When tristrontium aluminate (Sr3Al2O6) in I4/mmm, tetragonal is calculated with HSE, the computed lowest direct bandgap is 3.86 eV. Experiment gives Sr3Al2O6 (Pa-3) a band gap of 6.3 eV.

We ran HSE06+D3 on ordered MoSe0.5S1.5 in P3m1, trigonal and found that its computed lowest direct bandgap is 1.85 eV, its computed electronic band gap Eg with SOC included is 1.13 eV, its crystal density is 5.92 g/cm3 and its ΔE vs. competing phases is 7 meV/atom. In experiments on MoSe0.5S1.5 (alloy, P63/mmc), the optical gap is 1.79 eV (1 layer, photoluminescence).

We ran HSE on AgCdCuSe4Si in I-4, tetragonal and found that its computed lowest direct bandgap is 1.41 eV.

We ran HSE on lithium fluorosulfate (LiSO3F) in C2/m, monoclinic and found that its computed lowest direct bandgap is 8.20 eV.

We ran HSE on Li2N2Sn in P-3m1, trigonal and found that its computed lowest direct bandgap is 3.44 eV and its computed electronic band gap Eg with SOC included is 3.18 eV.

When AlBiCdTe in Pmn2_1, orthorhombic is calculated with HSE, the computed lowest direct bandgap is 0.78 eV and the computed electronic band gap Eg with SOC included is 0.33 eV.

We ran HSE on GdI6Tl3 in P2_1/c, monoclinic and found that its computed lowest direct bandgap is 3.66 eV and its computed electronic band gap Eg with SOC included is 3.29 eV.

We ran HSE on Ba2F20MoZr3 in P1, triclinic and found that its computed lowest direct bandgap is 3.67 eV.

When Ba4MgN6Si2 in Fddd, orthorhombic is calculated with HSE, the computed lowest direct bandgap is 2.75 eV, the crystal density is 5.22 g/cm3 and the ΔE vs. competing phases is -17 meV/atom.

When CdGe2Na2Se6 in Cc, monoclinic is calculated with HSE, the computed lowest direct bandgap is 2.45 eV.

We ran HSE on Ca2Cd3Se5 in I-4m2, tetragonal and found that its computed lowest direct bandgap is 2.31 eV and its computed electronic band gap Eg with SOC included is 2.18 eV.

We ran HSE on CaNb2O4 in Pmma and found that its computed lowest direct bandgap is 1.96 eV.

We ran HSE on Rb5DyO4 in Pbca (remark: 4f levels left out) and found that its computed lowest direct bandgap is 3.14 eV.

We ran HSE06+D3 on ordered Cd0.25Zn0.75S in P-43m, cubic and found that its computed lowest direct bandgap is 3.04 eV, its computed electronic band gap Eg with SOC included is 3.01 eV, its crystal density is 4.43 g/cm3 and its ΔE vs. competing phases is 15 meV/atom. In experiments on Cd0.25Zn0.75S (alloy, P63mc), the band gap is 3.2 eV (film, optical absorption).

When Ag2CdSiTe4 in I-42m, tetragonal is calculated with HSE, the computed lowest direct bandgap is 1.07 eV.

When CuAu-ordered GaAs0.5P0.5 is calculated with HSE, the computed lowest direct bandgap is 1.96 eV and the computed electronic band gap Eg with SOC included is 1.81 eV. Experiment gives GaAs0.5P0.5 (alloy, F-43m) a band gap of 2.0 eV (300 K). Experiment gives GaAs0.5P0.5 (alloy, F-43m) a smallest direct gap of 2.04 eV (polycrystal, 1e+17 carriers per cm³, 300 K, electroreflectance).